{"formula": "NaCl-type thallium iodide", "case": "(110) facet, 7.6 Å thin film", "xc": "PBE0@PBE", "ionization potential [eV]": 6.10, "measured": "TlI (Cmcm): ionisation energy 5.6 eV (photoelectric emission)"}
{"formula": "LuNi₂B₂C (lutetium nickel borocarbide)", "sg": "I4/mmm", "case": "N-for-B substitution, doped with 25% nitrogen", "xc": "DFT (PBEsol)", "lattice constant a [Å]": 3.427, "lattice constant c [Å]": 10.40, "mean distance from the doped site to its nearest neighbour [Å]": 1.341, "change in volume per atom [%]": -0.885}
{"formula": "NiS (nickel(II) sulfide)", "case": "(001) film, about 14 Å thick, with selenium in place of the outermost sulfur", "xc": "DFT (PBEsol)", "mean distance to the nearest neighbour [Å]": 2.247, "height between the outermost atoms [Å]": 13.07, "distance from a replaced site to the nearest atom of the rest of the film [Å]": 2.307}
{"formula": "Cs2SiAs2", "sg": "Ibam", "case": "neutral As-on-Si antisite, 30-atom cell", "xc": "r2SCAN meta-GGA", "theoretical widest gap near the Fermi level [eV]": 0.489, "theoretical gap between filled and empty levels [eV]": 0.304}
{"formula": "PtPdSi₂", "sg": "Pmc2₁", "case": "(010) facet, 6.1 Å thin film", "xc": "DFT-LDA", "work function [eV]": 5.22}
{"formula": "B2 CoTi", "sg": "Pm3̄m", "case": "(110) facet, 6.3 Å thin film", "xc": "DFT (PBE)", "density of states within about 0.2 eV of the Fermi level [states/eV per atom]": 0.739, "spin polarisation near the Fermi level [%]": 2.75, "largest spin moment on one atom [μB]": 0.484}
{"formula": "YSc2N3", "sg": "Cmcm", "case": "C substituting for N (next to 4 Sc and 2 Y), 4.17% C", "xc": "DFT (PBE)", "remark": "doubtful", "net spin moment of the cell [μB]": 0.222, "largest spin moment on one atom [μB]": 0.076}
{"formula": "VCoCu", "sg": "I4mm", "case": "(100) facet, 6.0 Å thin film", "xc": "DFT (PBE)", "magnetic moment [μB/atom]": 0.36}
{"formula": "LiAgF₄", "sg": "P2₁/c", "case": "(001) facet, 12.1 Å thin film", "xc": "DFT (PBEsol)", "theoretical band gap [eV]": 0.61}
{"formula": "HfSiC₂", "sg": "P6₃mc", "case": "(112̄0) facet, 8.3 Å thin film", "xc": "DFT (PBEsol)", "ionization potential [eV]": 3.88}
{"formula": "RuPdZnPb", "sg": "P4mm", "case": "neutral Zn antisite on the Pb site, 32-atom supercell", "xc": "DFT (PBEsol)", "density of states within about 0.4 eV of the Fermi level [states/eV per atom]": 0.501}
{"formula": "TaVC₂", "sg": "R3̄m", "case": "(101̄0) facet, 4.4 Å thin film", "xc": "DFT (PBEsol)", "work function [eV]": 4.13}
{"formula": "BC8 carbon", "case": "(001) facet, H-capped slab of thickness 6.7 Å", "xc": "DFT (PBEsol)", "distance between the film's outermost nuclei other than H [Å]": 5.188, "shortest distance between two atoms other than H [Å]": 1.448}
{"formula": "WMoSi4", "sg": "C2/m", "case": "(100) surface, 8.1 Å film", "xc": "r2SCAN meta-GGA", "remark": "doubtful: it includes the strain energy of another functional's geometry", "surface energy [J/m2]": 2.47}
{"formula": "α-sodium carbonate", "xc": "HSE03", "theoretical band gap [eV]": 4.89}
{"formula": "gamma-copper(I) iodide", "xc": "PET-OMAD-S (machine-learned potential)", "volume [Å³/atom]": 26.4, "measured": "volume 27.74 Å³/atom (diffraction)"}
{"formula": "CoNiSi₄", "sg": "I4₁/amd", "xc": "DFT (PBEsol)", "lattice constant a [Å]": 5.351, "lattice constant c [Å]": 10.66, "density [g/cm³]": 5.004, "mean distance to the nearest neighbour [Å]": 2.307, "shortest distance between two atoms [Å]": 2.304}
{"formula": "Na₆HgSb", "sg": "P6̄m2", "case": "neutral Sb antisite on the Na site (site 2 of 2), 24-atom supercell", "xc": "DFT (PBE)", "density of states within about 0.4 eV of the Fermi level [states/eV per atom]": 0.303}
{"formula": "InGaPSb", "sg": "P3m1", "case": "(112̄0) facet, 8.4 Å thin film", "xc": "DFT (PBE)", "remark": "doubtful: it includes the strain energy of another functional's geometry", "surface energy [J/m2]": 0.16}
{"formula": "Ag (silver)", "sg": "R3̄m", "xc": "r2SCAN+D4", "volume [Å³/atom]": 17.1, "measured": "Ag (Fm-3m): volume 17.06 Å³/atom (diffraction)"}
{"formula": "Ti₈CN₇", "sg": "Cmmm", "xc": "WC", "density of states within about 0.4 eV of the Fermi level [states/eV per atom]": 0.390}
{"formula": "Mg3ZnO4", "sg": "R-3m", "case": "neutral Zn vacancy, 32-atom cell, from the pure elements", "xc": "DFT (PBEsol)", "formation energy [eV]": 5.44}
{"formula": "FeCo₂Pt", "sg": "Pmmm", "case": "(110) facet, 8.4 Å thin film", "xc": "r2SCAN meta-GGA", "work function [eV]": 5.00}
{"formula": "W₃MoSi₈", "sg": "Cmmm", "xc": "vdW-DF-C09", "density of states within about 0.4 eV of the Fermi level [states/eV per atom]": 0.128}
{"formula": "CrB-type nickel monoboride", "case": "Ag-for-Ni substitution, 1 out of 12", "xc": "DFT (PBEsol)", "density of states within about 0.4 eV of the Fermi level [states/eV per atom]": 0.337}
{"formula": "SiGe₃S₈", "sg": "C2", "case": "neutral S vacancy (site 1 of 4), 24-atom supercell, elemental reference states", "xc": "PET-OMat-S (machine-learned potential)", "formation energy [eV]": 1.31}
{"formula": "TaSnS₂", "sg": "P6₃/mmc", "case": "neutral Ta vacancy, 32-atom supercell", "xc": "DFT (PBEsol)", "mean outward shift of the defect site's first shell of neighbours [Å]": -0.026, "largest shift of a host atom [Å]": 0.120}
{"formula": "Na₂H₆SeSO₁₀", "sg": "P1", "xc": "MACE-MPA-0 (machine-learned potential)", "volume [Å³/atom]": 12.0}
{"formula": "LaGeSi", "sg": "I4̄m2", "case": "(100) facet, 8.6 Å thin film", "xc": "r2SCAN meta-GGA", "remark": "doubtful: it includes the strain energy of another functional's geometry", "surface energy [J/m2]": 0.97}
{"formula": "Si₂As₂O", "sg": "Cmc2₁", "case": "(010) facet, 12.6 Å thin film", "xc": "DFT (PBE)", "electron affinity [eV]": 4.57}
{"formula": "SnGe2O6", "sg": "C2", "xc": "SevenNet-0 (machine-learned potential)", "shear modulus (Hill average) [GPa]": 16.56, "Young's modulus (Hill average) [GPa]": 41.77, "highest zone-centre vibration of the computed cell [cm⁻¹]": 837.1, "Poisson's ratio (Hill average)": 0.261, "longitudinal speed of sound in a polycrystal [km/s]": 3.467, "transverse speed of sound in a polycrystal [km/s]": 1.971}
{"formula": "Al₃PAsSb", "sg": "P3m1", "case": "(112̄0) facet, 4.1 Å thin film", "xc": "HSE06+D3(BJ)", "electron affinity [eV]": 3.46}